Computed values

## antifluorite potassium telluride, using the r2SCAN-rVV10 relaxed structure
an optimally tuned hybrid with spin-orbit coupling results
calculated minimum direct band gap: 4.11 eV

## PrH2 (Fm-3m)
BEEF-vdW, with its ensemble's spread results
E_form: -0.57 eV atom⁻¹
experiment: formation enthalpy = -200 kJ/mol, or -0.691 eV/atom (single crystal, 298 K)

## monoclinic CaTe2O5 (P2_1/c, No. 14)
r2SCAN0 results
calculated minimum direct band gap: 5.97 eV

## omeiite (OsAs2) (Pnnm, No. 58), structure relaxed at the r²SCAN level
QSGW results
calculated minimum direct band gap: 1.41 eV

## rhombohedral Ag5IO6 (silver orthoperiodate) (R-3c, No. 167), structure relaxed at the r²SCAN level
HSE06 results
calculated bandgap: 1.09 eV
experiment: band gap = 1.4 eV (optical)

## B2 AlSc
PBE results
E_form: -0.45 eV atom⁻¹

## CsYTe3O8 (R-3)
vdW-DF3-opt2 results
calculated bandgap: 3.33 eV

## Tl4PbTe3 (I4/mcm)
r2SCAN0 results
cell volume per atom: 33.3 Å³ per atom
experiment: volume = 31.96 Å³/atom (diffraction)

## Heusler GaNbNi2
optB86b-vdW results
cell volume per atom: 13.2 Å³ per atom

## rhombohedral Cr2(SO4)3 (chromium(III) sulfate) (R-3, No. 148)
RPBE results
site-resolved spin magnetic moment of Cr: 2.43 μB

## LiI (Fm-3m)
RPBE results
E_form: -1.15 eV atom⁻¹
experiment: formation enthalpy = -271 kJ/mol, or -1.4 eV/atom (cubic)

## β-potassium borohydride
BEEF-vdW results
E_form: -0.41 eV atom⁻¹
experiment: KBH4 (Fm-3m): formation enthalpy = -227.4 kJ/mol (298 K)

## marcasite-type osmium diphosphide
PBE+D3 results
cell length a: 5.093 Å
b-axis length: 5.890 Å
unit-cell parameter c: 2.911 Å
experiment: a = 5.101, b = 5.902, c = 2.918 Å (on the paper's own axes)

## Tl4Ta2S11 (P-1)
HSE06 results
calculated bandgap: 2.34 eV

## hcp chromium monohydride
RPBE results
bulk modulus B0: 236 GPa
experiment: bulk modulus = 248 GPa (298 K, DAC XRD compression)

## beta-ferrous sulfate
rVV10 results
remark: in its own antiferromagnetic order
magnetic moment per atom: 0.00 μB/atom